With PBEsol, we obtain for Cl9CsW3 [#147] a volume of 26 Å³ per atom. With PBEsol, we obtain for ScNi5 [P6/mmm] (-1.6% uniaxial strain along [0001]) a density of states within about 0.2 eV of the Fermi level of 0.975 states/eV per atom, a spin polarisation near the Fermi level of -30.89 % and a largest spin moment on one atom of 0.387 μB. With rev-vdW-DF2, we obtain for PdPtSe4 [#14] (uniaxially strained by +2% along [001], zero transverse strain) (remark: doubtful: the gap is so narrow that the bands may be crossed or inverted) a calculated smallest direct gap of 0.424 eV. With PBEsol, we obtain for GaLuO3 [#194] (uniaxially strained by -3.6% along [1-100], zero transverse strain) a mean distance to the nearest neighbour of 1.957 Å, a shortest distance from Ga to its first shell of neighbours of 1.898 Å and a longest distance from Ga to its first shell of neighbours of 1.943 Å. With rev-vdW-DF2, we obtain for B5GaN4P2 [#8] a volume of 13 Å³ per atom. Calculations on NaLaTi2O6 (sodium lanthanum titanate) [#123] (+3.38% shear, axes [110] and [001]) with PBEsol yield a mean distance to the nearest neighbour of 2.072 Å, a shortest distance from O to its first shell of neighbours of 1.880 Å and a longest distance from O to its first shell of neighbours of 2.017 Å. Calculations on Mg2Sr [#63] with r2SCAN yield a density of states within about 0.4 eV of the Fermi level of 0.623 states/eV per atom. With AM05, we obtain for rock-salt calcium sulfide (+2.4% (111) biaxial strain) a volume of 23 Å³ per atom. Measurements on unstrained CaS (Fm-3m) find a volume of 23.03 Å³/atom (diffraction). With PBEsol, we obtain for SrCa2F6 [P-3m1] (-3.6% biaxial strain in the (0001) plane, other dimensions held) a static dielectric constant of 7. Calculations on PSe3Sn [#14] with PBE yield a density of 4.714 g/cm³, a mean distance to the nearest neighbour of 2.355 Å, a lattice constant a of 6.959 Å, a lattice constant b of 7.867 Å, a lattice constant c of 12.03 Å and a β of the conventional cell of 124.2 °. Measurements on it find a density of 5.056 g/cm³ (single crystal, calculated from X-ray cell) and a = 6.81, b = 7.679, c = 11.706 Å (diffraction structure determination, on the paper's own axes). With r2SCAN+SOC, we obtain for Ge6Hf2Ni3Pt3Zr4 [#115] (+2.25% shear, axes [100] and [001]) (remark: doubtful: it includes the strain energy of another functional's geometry) an energy relative to the unstrained cell of 2.522 meV/atom. Calculations on CoAg [P-6m2] (-1.2% uniaxial strain along [1-100]) with PBE yield a density of states within about 0.2 eV of the Fermi level of 1.039 states/eV per atom, a mean Fermi velocity of 3.258 10⁵ m/s, a spin polarisation near the Fermi level of -71.24 % and a largest spin moment on one atom of 1.820 μB. With PET-OMAD-S (machine-learned potential), we obtain for SrZrO3 (strontium zirconate) [#38] a volume of 14 Å³ per atom. Measurements on SrZrO3 (Pnma) find a volume of 13.79 Å³/atom (diffraction). With PBE0@PBE, we obtain for a nanosheet of SSb2Te2 a calculated smallest direct gap of 1.822 eV. With r2SCAN, we obtain for cubic SrF2 [Fm-3m] a volume of 16 Å³ per atom. When it is measured, the volume is 16.26 Å³/atom (diffraction). Calculations on Ni2AuSb [Fm-3m] with PW91 yield a density of states within about 0.2 eV of the Fermi level of 0.594 states/eV per atom and a mean Fermi velocity of 5.386 10⁵ m/s.